First-principles data

compound	observed	theory	remark	top zone-centre optical mode [cm⁻¹]
InP	highest zone-centre phonon 306.9 cm⁻¹ (zinc blende (B3), confocal micro-Raman)	DFT-LDA	without LO-TO splitting	304